First-principles data

- orthorhombic Li₂O₃Pb (Cmc2₁): MACE-MPA-0 (machine-learned potential) mean atomic volume 13.0 Å3/atom
- LiTaO3 (P4/mbm): AM05 mean atomic volume 11.3 Å3/atom [experiment: LiTaO3 (R3c): volume = 10.57 Å³/atom (293 K, diffraction)]
- monoclinic Al₅As₄InP₂ (Cm): PET-MAD-S 1.6 (machine-learned potential) mean atomic volume 22.9 Å3/atom
- Cd2HgTe3 (I4/mmm): PBEsol mean atomic volume 27.1 Å3/atom
- rhombohedral CGePb₂ (R3m), -0.75% uniaxial deformation along [0001]: PBEsol mean atomic volume 24.7 Å3/atom
- tetragonal AsLaO₄ (I4₁/amd), -3% (001) biaxial strain: MACE-MPA-0+D3(BJ) (machine-learned potential) mean atomic volume 14.6 Å3/atom
- monoclinic AsCrS₂ (C2/m): HSE06 mean atomic volume 19.1 Å3/atom
- trigonal ordered Cd₀.₂₅Mg₀.₅Zn₀.₂₅S (P3m1): SevenNet-l3i5 (machine-learned potential) mean atomic volume 23.1 Å3/atom
- rhombohedral CdGa₂O₆Si (R3): MACE-MPA-0 (machine-learned potential) mean atomic volume 10.2 Å3/atom
- Mn2CoCd (F-43m): PBEsol (remark: not the ground state) mean atomic volume 13.5 Å3/atom
- Sc4PtPd2Zn (R-3m): r2SCAN mean atomic volume 18.0 Å3/atom
- orthorhombic Co₅Cu₂Ru (Immm): PBEsol mean atomic volume 11.0 Å3/atom
- trigonal AuBi₂Pd (P3̄m1), 2 GPa: OFR2 mean atomic volume 23.2 Å3/atom
- tetragonal FeNiZr₆ (I4/mmm): r2SCAN mean atomic volume 19.7 Å3/atom
- beta-As₂Te₃ (R3̄m), +2.25% (0001) biaxial strain: r2SCAN+D3(BJ) mean atomic volume 28.4 Å3/atom [experiment: unstrained As2Te3 (C2/m): volume = 28.35 Å³/atom (300 K, diffraction)]
- monoclinic C₆H₁₅N₃O₇ (P2₁): PET-OMat-S+D3(BJ) (machine-learned potential) mean atomic volume 8.6 Å3/atom [experiment: volume = 8.83 Å³/atom (293 K, diffraction)]
- NbTiPt2S8 (C2/m): rVV10 mean atomic volume 19.8 Å3/atom
- rock salt PuSb, +2.25% (001) biaxial strain: r2SCAN mean atomic volume 33.0 Å3/atom [experiment: unstrained PuSb (Fm-3m): volume = 30.15 Å³/atom (diffraction)]
- rhombohedral BaO₃Si (R3̄m): HSE06 mean atomic volume 11.7 Å3/atom
- rhombohedral FeLa₂LiO₆ (R3̄), +0.75% uniaxial deformation along [0001]: r2SCAN (remark: not the ground state) mean atomic volume 11.2 Å3/atom
- orthorhombic Bi₂SbZr₃ (Cmcm): HSEsol mean atomic volume 23.7 Å3/atom
- orthorhombic CS₂ (Pbcn): r2SCAN+rVV10 mean atomic volume 25.8 Å3/atom
- monoclinic CrMn₆Mo₂Si₃ (C2/m): PBEsol mean atomic volume 11.4 Å3/atom
- orthorhombic CaMg (Pnma): PBEsol mean atomic volume 30.3 Å3/atom
- tetragonal ordered In₀.₂Al₀.₈P₀.₈As₀.₂ (I4̄): PET-OMAD-S+D3(BJ) (machine-learned potential) mean atomic volume 21.2 Å3/atom
- tetragonal MnPd₉Ta₂ (I4/mmm), +2.4% uniaxial deformation along [100]: HSE06 (remark: not the ground state) mean atomic volume 15.2 Å3/atom
- cubic BaNbS₃ (Pm3̄m): PET-MAD-S 1.6 (machine-learned potential) mean atomic volume 23.3 Å3/atom
- SiGe (P4122): PBEsol mean atomic volume 21.3 Å3/atom
- orthorhombic BGaN₂ (Aem2): rev-vdW-DF2 mean atomic volume 10.9 Å3/atom
- tetragonal CoPt₄Ru₂Ti (P4/mmm): PET-OMat-S (machine-learned potential) (remark: not the ground state) mean atomic volume 14.5 Å3/atom
- monoclinic ordered Ag₂HgSi₀.₅Ge₀.₅Se₂Te₂ (C2): HSE06 mean atomic volume 29.3 Å3/atom
- monoclinic I₂MgO₂Sr₂ (C2/m): r2SCAN mean atomic volume 25.1 Å3/atom